First-principles data

orthorhombic NiCoGeSi (Pmc2_1), sheared by +5.4% between the [001] and [100] axes by MS2 -> density of states within about 0.2 eV of the Fermi energy 0.301 states/eV per atom
hexagonal vanadium monoselenide (VSe) (P6_3/mmc) by PBEsol (remark: not the ground state) -> density of states within about 0.2 eV of the Fermi energy 0.932 states/eV per atom, spin polarization P close to the Fermi level 47.49 %, largest local magnetic moment (spin contribution) 1.787 Bohr magnetons
orthorhombic GaAgSeS (I2_12_12_1) by LAK -> theoretical smallest direct gap 1.523 eV [lab value: GaAgSeS (alloy, I-42d): band gap 2.33 eV (nanostructure, UV-vis absorption edge extrapolation)]
monoclinic tantala (Ta2O5) (Cm), sheared by +0.75% between the [001] and [010] axes by PBEsol -> electron effective mass m* 2.39 m_e
orthorhombic GeSi2O6 (C222), uniaxial strain ∥ [010]: +2% by rigid-ion Morse (force field) -> mean atomic volume 15.0 Å³ per atom
monoclinic ordered Mg0.4Zn0.6O (Cm) by PBEsol -> formation enthalpy -1.97 eV per atom
orthorhombic PtTiSi (Pnma), under biaxial strain of -3% in the (001) plane by PET-MAD-S 1.6 (machine-learned potential) -> mean atomic volume 14.3 Å³ per atom
cubic Mn3Pt (Pm-3m) by rVV10 (remark: not the ground state) -> net magnetic moment μ 0.54 μB per atom
InSbTe3, sheet, biaxially strained in plane by -2% by PBE (remark: doubtful) -> ionization energy 4.60 eV
trigonal PbSiC2 (P3m1) by PBEsol -> hole effective mass (harmonic mean over directions) 0.318 m_e
monoclinic ordered NiGe0.25Si0.75 (Pm), uniaxial strain ∥ [100]: +1.5% by PBE -> mean atomic volume 12.7 Å³ per atom
tetragonal ordered Mg0.2Hg0.8S (I-4m2) by PW91 (remark: doubtful: the gap is so narrow that the bands may be crossed or inverted) -> theoretical smallest direct gap 0.124 eV
monoclinic ordered CdSe0.5Te0.5 (Cm), under biaxial strain of -2% in the (001) plane by PBEsol (remark: doubtful: the gap is so narrow that the bands may be inverted) -> hole effective mass (harmonic mean over directions) 0.114 m_e
rhombohedral silver chromium disulfide (AgCrS2) (R3m), uniaxial strain ∥ [1-100]: +1.5% by PBEsol -> largest local magnetic moment (spin contribution) 2.840 Bohr magnetons, total energy per atom referenced to zero strain 1.047 meV atom⁻¹, uniaxial normal stress (compression negative) 1.363 GPa [lab value: unstrained AgCrS2 (R3m): ordered moment 2.66 μB (for Cr, 1.5 K, neutron powder diffraction)]
monoclinic Ga3In3NAs5 (Pm), uniaxial strain ∥ [001]: -0.8% by PET-OMat-S (machine-learned potential) -> total energy per atom referenced to zero strain 0.502 meV atom⁻¹, uniaxial normal stress (compression negative) -0.851 GPa
monoclinic Nb4Ta2AsP5 (Cm), uniaxial strain ∥ [001]: +1% by TPSS -> total energy per atom referenced to zero strain 0.988 meV atom⁻¹, uniaxial normal stress (compression negative) 2.137 GPa